ZrNi4Ag [F-43m, No. 216], on the lattice of ZrNi4Zn | PBE | mean density of states in a window of roughly ±0.2 eV centred on EF: 0.628 states/eV per atom
1T-LiTiS2 | PBEsol | crystallographic density Dx: 3.235 g/cm³ | average nearest-neighbor distance ⟨dNN⟩: 2.465 Å | cell length a: 3.384 Å | cell parameter along the c axis: 6.157 Å | average of the 6 shortest interatomic distances from the Ti site: 2.443 Å; vs experiment: a = 3.459, c = 6.188 Å (diffraction)
WRu3O8 [C2/m] | PBEsol | enthalpy of formation: -1.41 eV/atom
PtNiTe2 [R3m, No. 160], -0.5% biaxial strain in the (0001) plane | LDA | volume per atom: 20.3 Å³/atom
CaPbZrTiO6 [Pmm2, No. 25] | MACE-MPA-0 (machine-learned potential) (remark: doubtful: it relaxed to a cell whose proportions differ from the given one's by over 8%; without LO-TO splitting) | highest phonon wavenumber at q = 0 (without LO–TO splitting): 745 cm-1
TiTaSe4 [P-6m2, No. 187] | PBE+D3(BJ) | volume per atom: 21.3 Å³/atom
TlBiSe2 [R-3m, No. 166], on the lattice of TlBiS2 | SevenNet-l3i5 (machine-learned potential) | lowest optical phonon frequency at Γ (imaginary shown as negative): 50.31 cm-1
HfZrSn2Se8, sheet | LDA | work function Φ: 6.00 eV